Compound	Space group	Case	measured	Theory	Remark	Result
ZnIn₂Se₄ (zinc indium selenide)	P4̄2m, no. 111	P(Se), 1 of 16 replaced	undoped ZnIn2Se4 (phase not stated): band gap 1.82 eV (single crystal, photoelectric measurements)	r2SCAN+rVV10	-	computed max. energy gap near EF 0.874 eV; computed energy separation between the highest filled and lowest empty states 0.874 eV
BaAgTeF	P4/nmm, no. 129	Mn(Ag), 1 of 8 replaced	-	DFT-r2SCAN	-	computed max. energy gap near EF 1.622 eV; computed energy separation between the highest filled and lowest empty states 0.000 eV
Sr₂AlGeAs	P1̄, no. 2	-	-	r2SCANh	-	computed max. energy gap near EF 0.724 eV; computed energy separation between the highest filled and lowest empty states 0.724 eV
SiO₂ (silica)	P2₁2₁2₁, no. 19	Au(Si) (site 2 of 2), 1 of 16 replaced	undoped SiO2 (phase not stated): band gap 9.0 eV (300 K)	DFT-HSE06	-	computed max. energy gap near EF 3.315 eV; computed energy separation between the highest filled and lowest empty states 1.269 eV; total spin moment per cell 1 Bohr magnetons; highest spin moment of any atom 0.307 Bohr magnetons
Sc₃InAl₄N₈ (scandium indium aluminum nitride)	Pm, no. 6	Vac(Al)⁰ (site 3 of 4), 48-atom host supercell	-	DD-RSH-CAM	-	computed max. energy gap near EF 1.226 eV; computed energy separation between the highest filled and lowest empty states 0.852 eV; total spin moment per cell 3 Bohr magnetons; highest spin moment of any atom 0.628 Bohr magnetons
NbOCl₂Br	C2, no. 5	-	-	HSE06+D3(BJ)	-	computed max. energy gap near EF 3.472 eV; computed energy separation between the highest filled and lowest empty states 3.472 eV
LiNbO3-type zinc metagermanate	R3c, no. 161	-	-	r2SCAN+D3(BJ)-ATM	-	computed max. energy gap near EF 2.520 eV; computed energy separation between the highest filled and lowest empty states 2.520 eV
AgC₄N₃ (silver tricyanomethanide)	Ima2, no. 46	-	-	HSE06+D3(BJ)	-	computed max. energy gap near EF 4.699 eV; computed energy separation between the highest filled and lowest empty states 4.699 eV
weberite-type Na₂NiGaF₇	-	-	-	DD-RSH-CAM	not the ground state	computed max. energy gap near EF 10.48 eV; computed energy separation between the highest filled and lowest empty states 10.48 eV; highest spin moment of any atom 1.879 Bohr magnetons
AgSe2NbO7	Cmcm	Bi substituting for Se, 1 in 8	undoped AgSe2NbO7 (Cmcm): band gap 3.12 eV (powder, 295 K, diffuse reflectance)	rVV10	-	computed max. energy gap near EF 1.371 eV; computed energy separation between the highest filled and lowest empty states 0.248 eV
BeCd₃Zn₂Te₆ (beryllium cadmium zinc telluride)	P1, no. 1	-	-	DD-r2SCANH	-	computed max. energy gap near EF 2.277 eV; computed energy separation between the highest filled and lowest empty states 2.277 eV
double perovskite Ca₂FeSbO₆	-	Vac(Ca)⁰, 40-atom host supercell	-	DFT-HSE06	not the ground state	computed max. energy gap near EF 1.173 eV; computed energy separation between the highest filled and lowest empty states 1.173 eV; total spin moment per cell 18 Bohr magnetons; highest spin moment of any atom 4.159 Bohr magnetons